Computed values

Formula  Symmetry  Case  lab value  Method  Remark  Result
Cd2Hg2ZnSe5  R3m  -  -  Stillinger-Weber (force field)  -  lowest optical phonon at the zone centre (negative if imaginary) 29.43 cm⁻¹
Mg6Ga3Si2Ge  C2  -1.6% biaxial strain in the (001) plane  -  PET-OMAD-S (machine-learned potential)  without LO-TO splitting  top optical phonon 336 cm-1
Sc2InAl3N6  Pm  -  -  hybrid DFT (HSE06)  -  density 5.134 g/cm³; mean distance to the nearest neighbour 2.089 Å; lattice constant a 5.263 Å; lattice constant b 3.040 Å; lattice constant c 7.474 Å; β of the conventional cell 90.10 °
BaCa2O3  Immm  -  -  HLE17  doubtful  hole mass (harmonic mean over directions) 1.044 m_e
HgSe  Pnma  -1.5% biaxial strain in the (100) plane  -  PET-OMAD-S+D3(BJ) (machine-learned potential)  doubtful: it relaxed to a cell whose proportions differ from the given one's by over 8%  lowest optical phonon at the zone centre (negative if imaginary) 19.03 cm⁻¹
RbMgP  P4/nmm  -  -  DFT (r2SCAN)  without LO-TO splitting  top optical phonon 341 cm-1
Hg4S2SeTe  Amm2  -  -  PET-OMat-S+D3(BJ) (machine-learned potential)  -  energy of formation -0.14 eV/atom
K2OsO2Br4  I4/mmm  -  -  hybrid DFT (HSE06)  -  density 3.980 g/cm³; mean distance to the nearest neighbour 2.485 Å; lattice constant a 7.534 Å; lattice constant c 9.115 Å; mean distance from Br to its nearest neighbour 2.550 Å
Zn4Se2STe  Pm  -  -  PET-OMat-S (machine-learned potential)  -  elastic Debye temperature 260.3 K
sodium bismuth disulfide (NaBiS2)  R3m  -  NaBiS2 (alloy, Fm-3m): band gap 1.4 eV (nanostructure, optical absorption)  hybrid DFT (HSE06)  -  computed smallest direct gap 2.276 eV
MgGa2SnN4  Pmm2  -  -  PBEsol+D3  doubtful  hole mass (harmonic mean over directions) 1.145 m_e
HfZrIr4Ga2  Cmmm  -  -  vdW-DF-cx  doubtful: it includes the strain energy of another functional's geometry  energy of mixing from HfIr2Ga and ZrIr2Ga in the I4/mmm structure 0.194 meV/atom